First-principles data

Compound; Symmetry; System; observed; Functional; Remark; Result
Mg3SiTe; #129; -; -; r2SCAN meta-GGA; -; "Debye average elastic wave velocity (v_m) 2.42 km s⁻¹; maximum speed of sound in any direction 5.45 km s⁻¹; slowest speed of sound in any crystal direction 1.81 km s⁻¹; Z_ac (polycrystalline) 11.2 MRayl; minimum lattice thermal conductivity at 300 K (Cahill model) 0.53 W/(m K)"
LaYPt2In; #136; -; -; r2SCAN meta-GGA; -; mean atomic volume 23 Å3/atom
Mg4FeO5; #2; -; -; r²SCAN+U; -; mean atomic volume 9 Å3/atom
zirconia; #139; -; -; GGA-PBE; -; magnetic moment per atom 0.0 μ_B/atom
SrPdSn3; I4mm; -; -; GGA-PBE; -; magnetic moment per atom 0.0 μ_B/atom
LiBeBO3; #9; -; -; r2SCAN meta-GGA; -; "calculated density 2.94 g/cc; cohesive energy per atom 5.99 eV atom⁻¹"
Bi2TeO6; R-3; -; -; r²SCAN+D3; -; magnetic moment per atom 0.0 μ_B/atom
Sc2Cu; #140; -; -; GGA-PBE; -; theoretical band gap 0.0 eV
Li2TiBO5; P4/nmm; -; -; r2SCAN meta-GGA; -; "calculated density 3.07 g/cc; decomposition energy (negative if stable) 142 meV atom⁻¹; cohesive energy per atom 5.65 eV atom⁻¹; electronic DOS g(E_F) 0.27 per eV per atom"
BaRhSF; #129; spin-unpolarized; -; GGA-PBE; -; formation energy from the elements -1.9 eV atom⁻¹
CaCu3V4O12; #204; -; volume = 9.66 Å³/atom (diffraction); r2SCAN meta-GGA; -; mean atomic volume 10 Å3/atom
ErRh2Si; #166; -; -; GGA-PBE; 4f moments left out; magnetic moment per atom 0.0 μ_B/atom
barium monoferrite; #82; -; BaFe2O4 (hexagonal, P63/mmc): density = 4.78 g/cm³ (298 K, X-ray); r²SCAN+U; -; calculated density 4.29 g/cc
Zr2Ni3ZnGa2; #115; -; -; r²SCAN+rVV10; -; mean atomic volume 14 Å3/atom
NaGa2H7; #148; -; -; r2SCAN meta-GGA; -; formation energy from the elements 0.0 eV atom⁻¹
Cs2KOsO5F; P4mm; -; -; r2SCAN meta-GGA; -; formation energy from the elements -1.8 eV atom⁻¹
thorium sesquisulfide; #62; -; density = 7.87 g/cm³ (orthorhombic); r2SCAN meta-GGA; -; "calculated density 7.92 g/cc; decomposition energy (negative if stable) 0 meV atom⁻¹; cohesive energy per atom 6.38 eV atom⁻¹; electronic DOS g(E_F) 0.43 per eV per atom"
Co3TeO6; R3; -; -; r²SCAN+U; -; B_0 170 GPa
AgBi(SeO4)2; I-4; -; -; HSE06 hybrid DFT; -; magnetic moment per atom 0.0 μ_B/atom
NaBaN; P-1; -; -; r²SCAN+rVV10; -; mean atomic volume 33 Å3/atom
K3CuC4; #55; -; -; r2SCAN meta-GGA; -; mean atomic volume 24 Å3/atom
ordered Ba0.5Sr0.5I2; #19; -; -; HSEsol; -; "theoretical minimum direct energy gap 4.84 eV; calculated density 4.70 g/cc; decomposition energy (negative if stable) 18 meV atom⁻¹"
AgMoO2F4; #2; -; -; HSE06 hybrid DFT; -; "maximum magnetic moment on an individual atom 0.61 Bohr magnetons; μ_0M 0.00 T"
Rb2CoPdF6; #225; -; -; r²SCANh; -; magnetic moment per atom 0.1 μ_B/atom
EuAgBi; #194; -; volume = 27.94 Å³/atom (diffraction); r2SCAN meta-GGA; -; mean atomic volume 29 Å3/atom
Sr2TiRuO6; #87; -; -; r²SCAN+U; -; mean atomic volume 12 Å3/atom
PbNiO3; R3c; -; -; r²SCAN+U; -; "maximum altermagnetic spin splitting 0.20 eV; mean altermagnetic spin-splitting energy ⟨ΔE⟩ 0.035 eV; E(lowest non-altermagnetic order) − E(lowest altermagnetic order) 12.8 meV per magnetic atom"
LiNiI3; #182; -; -; r²SCAN+rVV10; -; formation energy from the elements -0.7 eV atom⁻¹
Ta3NbTe2; Pmma; -; -; r²SCAN+rVV10; the magnetic order is undecided; "maximum magnetic moment on an individual atom 0.15 Bohr magnetons; μ_0M 0.03 T; magnitude of the spin polarization at the Fermi level 33 %; magnetic energy difference ΔE = E_other − E_FM (lowest-energy other order) 1 meV per magnetic atom"
Rb2ZnBr4; P21/m; -; -; r²SCAN+rVV10; -; theoretical minimum direct energy gap 4.23 eV
CsRuO3; #194; -; -; r2SCAN meta-GGA; -; mean atomic volume 19 Å3/atom
Ti3CdC2 MAX phase; -; -; -; r2SCAN meta-GGA; -; mean atomic volume 13 Å3/atom